Computed values

Task: estimate the r2SCAN meta-GGA result for Ru8Ga (I4/mmm) (on the lattice of Cu8Ga).
Answer: incompressibility 572 GPa

Q: What does MACE-MPA-0 (machine-learned potential) give for AgCu2AsTe3S (Cm)?
A: The incompressibility is 43 GPa.

Q: What does PET-OMat-S (machine-learned potential) give for HfFe4Pd (No. 216)?
A: The incompressibility is 128 GPa.

Task: estimate the HSE06 hybrid DFT result for L10 VIr (No. 123).
Answer: incompressibility 314 GPa

Task: estimate the PET-OMat-S+D3(BJ) (machine-learned potential) result for Zr3Pt2NiGe3 (No. 156).
Answer: incompressibility 146 GPa

Task: estimate the HSE06 hybrid DFT result for Ru2RhAl4 (No. 166).
Answer: incompressibility 177 GPa

Q: What does PET-MAD-S 1.6 (machine-learned potential) give for BeZnSi2P4 (No. 40)?
A: The incompressibility is 85 GPa.

Q: What does DFT (PBEsol) give for ZrAu2Al (No. 225)?
A: The incompressibility is 153 GPa.

Q: What does DFT (PBEsol) give for KNaSr2Cl6 (No. 146)?
A: The incompressibility is 22 GPa.

Q: What does DFT (PBEsol) give for Ga2SbP (Pmc21)?
A: The incompressibility is 65 GPa.

Task: estimate the DFT (PBEsol) result for PaAsTe (No. 129).
Answer: incompressibility 91 GPa

Task: estimate the SevenNet-0+D3(BJ) (machine-learned potential) result for Cs2LaYO4 (No. 10).
Answer: incompressibility 75 GPa

Task: estimate the MACE-MPA-0 (machine-learned potential) result for Cu3Tl2SeS (No. 160).
Answer: incompressibility 23 GPa

Task: estimate the PET-OMat-S (machine-learned potential) result for Ag3Sn2Sb (P4/mmm).
Answer: incompressibility 59 GPa

Task: estimate the DFT (PBEsol) result for Sc4AgNi2Zn (No. 166).
Answer: incompressibility 102 GPa

Task: estimate the DFT (PBEsol) result for YSbS (No. 129).
Answer: incompressibility 81 GPa

Q: What does PET-MAD-S 1.6 (machine-learned potential) give for Ti3Mo5 (No. 123)?
A: The incompressibility is 158 GPa.

Q: What does r2SCAN meta-GGA give for Cr3Pd (Pm-3n)?
A: The incompressibility is 258 GPa.

Q: What does MACE-MPA-0 (machine-learned potential) give for BaLi2SiS3Se (No. 1)?
A: The incompressibility is 42 GPa.

Q: What does DFT (PBEsol) give for MoVSi (Pnma)?
A: The incompressibility is 231 GPa.

Task: estimate the DFT (PBEsol) result for Zn2HfSiO6 (R3) (remark: doubtful: two programs disagree under PBEsol).
Answer: incompressibility 221 GPa

Q: What does MACE-MPA-0 (machine-learned potential) give for Ta3WTi2C6 (No. 164)?
A: The incompressibility is 334 GPa.

Q: What does PET-OMat-S (machine-learned potential) give for FeN (No. 139)?
A: The incompressibility is 216 GPa.
Experimentally, FeN (P63/mmc) has a bulk modulus of 185 GPa (single crystal, single-crystal synchrotron XRD in a diamond anvil cell).

Task: estimate the DFT (PBEsol) result for AgAlS2 (No. 160).
Answer: incompressibility 86 GPa